Computed values

Calculations on inverse spinel magnesium indium sulfide [Imma] (geometry optimized with r2SCAN) with r²SCANh yield a calculated band gap of 2.09 eV.
Calculations on hexagonal Y<sub>5</sub>Sn<sub>3</sub> [P6<sub>3</sub>/mcm] with revPBE+D3 yield an energy of formation of -0.83 eV/atom. Measurements on it find a formation enthalpy of -582.4 kJ/mol (calorimetry).
Calculations on Rb(H2SeO3)(HSeO3) [P212121] with HSE06 hybrid DFT yield a volume of 14.7 Å³/atom. As measured, it has a volume of 13.84 Å³/atom (diffraction).
Calculations on beta-sodium ferrite with r²SCAN0 (remark: in its own antiferromagnetic order) yield a net moment of 0.00 μB/atom. When NaFeO2 (R-3m) is measured, the saturation moment per atom is 1.25 μB (in a saturating field, pulsed-field magnetization to 25 T).
Calculations on rock-salt AgF [Fm-3m] with r²SCAN0 (remark: without LO-TO splitting) yield a top optical phonon of 187 cm-1. Experiment gives AgF (Fm-3m) a zone-centre TO phonon of 5.1 THz (NaCl structure).
Calculations on CeCu2Si2 [I4/mmm, No. 139] with RPBE (remark: in its own antiferromagnetic order) yield a net moment of 0.00 μB/atom.
Calculations on zircon-type ytterbium orthovanadate with BLYP (remark: the same as without the splitting, since it is a metal in BLYP) yield a highest phonon at Γ with LO-TO splitting of 846 cm⁻¹.
Calculations on uvarovite (Ca<sub>3</sub>Cr<sub>2</sub>Si<sub>3</sub>O<sub>12</sub>) with B3LYP yield an elastic constant C33 of 298 GPa, an elastic constant C44 of 85.5 GPa and an elastic constant C66 of 85.5 GPa. As measured, it has a C44 of 84 GPa (uvarovite, garnet, single crystal, 298 K).